First-principles data

Compound  Space group  System  Method  Remark  Result  measured
γ-Si3N4  Fd-3m  at 6 GPa  r2SCAN  -  electron effective mass m* 0.38 m₀  Si3N4 (amorphous): electron mass = 0.5 m_e (film, approximate value)
rock-salt CsCl  Fm-3m, cubic  -  PBE+D3(BJ)  -  calculated energy gap 5.0 eV  CsCl (Pm-3m): band gap = 8.3 eV
orthorhombic ZnSiP2  Pmn21, orthorhombic  -  revPBE  -  mean atomic volume 20 A^3/atom  -
bcc Ta  -  biaxial ε_∥ = +3%, (110) plane  r2SCAN  -  mean atomic volume 19 A^3/atom  unstrained Ta (Im-3m): volume = 18.06 Å³/atom (diffraction)
rhombohedral barium aluminum zirconium oxide (BaAl2ZrO6)  R32, rhombohedral  -  rigid-ion Morse (force field)  without LO-TO splitting  maximum zone-center phonon frequency (no LO-TO splitting) 866 cm⁻¹  -
rhombohedral gallium aluminum oxide (GaAlO3)  R-3, rhombohedral  R-3-ordered, unlike-pair fraction 25%  LDA  doubtful: it includes the strain energy of another functional's geometry  energy relative to the R3c ordering -0.474 meV per atom  -
trigonal BAlP2  P3m1, trigonal  -  PET-OMat-S (machine-learned potential)  -  mean atomic volume 16 A^3/atom  -
β-Sn3N4  -  biaxial ε_∥ = -1%, (11-20) plane  LDA  -  mean atomic volume 16 A^3/atom  -
tetragonal LaNO4  I41/amd, tetragonal  -  SevenNet-l3i5 (machine-learned potential)  -  mean atomic volume 13 A^3/atom  -
tetragonal silver bismuth niobium oxide (AgBiNb2O7)  I-4m2, tetragonal  at p = 2.5 GPa  PBEsol  -  calculated smallest direct gap 0.897 eV  -
La3LuO6  R-3  -  SevenNet-0 (machine-learned potential)  -  elastic tensor component C44 38.71 GPa; Poisson's ratio ν_H in the Hill approximation 0.343; longitudinal sound velocity v_l (polycrystalline) 5.109 km s⁻¹; transverse wave speed c_T in a polycrystalline solid 2.498 km s⁻¹; Debye temperature Θ_D from the average sound velocity 323.2 K  -
YLuO3  P3m1  -  MS2  -  calculated smallest direct gap 4.625 eV  -
rhombohedral GeTiO3  R-3, rhombohedral  -  PBEsol  -  calculated energy gap 1.2 eV  -
monoclinic H4FeO2Cl2  C2/m, monoclinic  -  PBEsol  -  minimum first-shell distance around Cl 2.133 Å; longest Cl–X distance (X = first-shell neighbor) 2.133 Å  -
trigonal Pt-Au-Bi-Sn compound PtAu3Bi2Sn2  P3m1, trigonal  at p = 2 GPa  PBE  -  ΔV/V -2.345 %  -
orthorhombic Mn-Fe-Pt-Pd compound MnFe3Pt2Pd2  Pmmm, orthorhombic  -  PBEsol  -  longest Mn–X distance (X = first-shell neighbor) 2.687 Å  -
trigonal Nb4CP3  P3m1, trigonal  -  r2SCAN  -  theoretical density 6.635 g/cm3; ⟨d_NN⟩ 2.441 Å; a 3.323 Å; unit-cell edge length c 24.94 Å; average P-site bond length (6 nearest neighbors) 2.533 Å  -
CrFeBr6  -  sheet, -0.8% biaxial strain in its plane  PBE  not the ground state  ionization potential 6.5 eV  -
hexagonal ordered Mg0.5Zn0.5O  P-6m2, hexagonal  -  r2SCAN  -  calculated smallest direct gap 2.548 eV  Mg0.5Zn0.5O (alloy, P63mc): band gap = 4.5 eV (film)
orthorhombic Ti2Pt2GeSi  Pmn21, orthorhombic  uniaxial strain ε = -1% along [010]  MACE-MPA-0 (machine-learned potential)  -  total energy per atom referenced to zero strain 0.759 meV per atom; uniaxial stress (+ tensile, − compressive) -1.583 GPa  -
InN  F-43m  -  PET-OMat-S (machine-learned potential)  -  G_Hill 55.32 GPa; polycrystalline Young's modulus (Hill) 143.8 GPa; energy difference ΔE with respect to the wurtzite phase 5.49 meV per atom; Poisson's ratio ν_H in the Hill approximation 0.300; Vickers hardness H_V from an empirical formula 8.354 GPa; longitudinal sound velocity v_l (polycrystalline) 5.400 km s⁻¹  InN (P63mc): Vickers hardness = 11.2 GPa
orthorhombic sodium gold chloride (NaAuCl2)  Amm2, orthorhombic  at p = 3 GPa  PBE  -  calculated energy gap 0.0 eV  -
hexagonal MnBN2  P-6m2, hexagonal  -  r2SCAN  doubtful: it includes the strain energy of another functional's geometry  formation energy per atom 0.1 eV atom⁻¹  -
cubic Mg2SiO4  Fd-3m, cubic  -  PBE  doubtful  reciprocal of the direction-averaged inverse hole effective mass 7.007 m₀  -